Computed values

trigonal PdRu$_6$Sn$_4$ (P3m1, #156) | vdW-DF2 | theoretical bandgap: 0.00 eV
stannite Cu2HgSnSe4 (I-42m), +1% biaxial strain in the (001) plane | PET-OMat-S (machine-learned potential) | volume: 25.6 Å3/atom; vs experiment: unstrained Cu2HgSnSe4 (I-42m): volume 24.25 Å³/atom (diffraction)
pyrite-type palladium diselenide | MACE-MPA-0 (machine-learned potential) | volume: 20.4 Å3/atom; vs experiment: PdSe2 (Pbca): volume 21.20 Å³/atom (diffraction)
trigonal RuGe$_4$ (P3$_1$21, #152) | HSE06 (remark: doubtful: the average over energy may be far from the value at the Fermi level itself, and can even change the other way) | electronic density of states near the Fermi level (within about 0.4 eV): 0.330 states/eV per atom
trigonal ordered Ga$_{0.25}$Al$_{0.75}$As$_{0.25}$Sb$_{0.75}$ (P3m1, #156), ε$_{biax}$ = +2% in the (10$\bar{1}$0) plane | GGA-PBEsol (remark: doubtful: the k-mesh, or the interpolation on it, may be too coarse) | electronic density of states near the Fermi level (within about 0.2 eV): 0.032 states/eV per atom
SrO2 (I4/mmm) | LDA (remark: doubtful) | harmonic mean of the directional hole effective masses: 2.318 m_0
Ba3W2O9 (R-3m), at 3 GPa | LDA | theoretical bandgap: 2.69 eV
tetragonal magnesium metagermanate (MgGeO$_3$) (P4mm, #99) | r²SCAN+D3(BJ) (remark: doubtful) | harmonic mean of the directional hole effective masses: 1.148 m_0
monoclinic C$_8$H$_{20}$Cl$_4$Se$_2$Sn (P2$_1$/c, #14) | SG4 | theoretical direct gap E$_g$,dir: 2.704 eV
Lu3As2Se (P-3m1) | GGA-PBEsol | enthalpy of formation: -1.57 eV per atom
Zr3B4 (Immm) | optB88-vdW | electronic density of states near the Fermi level (within about 0.2 eV): 0.476 states/eV per atom
tetragonal Zn$_4$O$_3$S (I$\bar{4}$2m, #121) | TASK | theoretical direct gap E$_g$,dir: 2.168 eV
trigonal NbSi$_2$O$_6$ (P$\bar{3}$1m, #162), in the unit cell of NbGe$_2$O$_6$ | r²SCAN | electronic density of states near the Fermi level (within about 0.2 eV): 0.665 states/eV per atom
triclinic TiNbPt$_{14}$ (P$\bar{1}$, #2) | SevenNet-0 (machine-learned potential) | bulk modulus K: 225 GPa
tetragonal NiPt$_3$ (P4/nmm, #129) | MS2 | theoretical bandgap: 0.00 eV
tetragonal BaCu$_2$O$_2$ (I4$_1$/amd, #141), ε$_{biax}$ = +3% in the (001) plane | r²SCAN | theoretical direct gap E$_g$,dir: 1.389 eV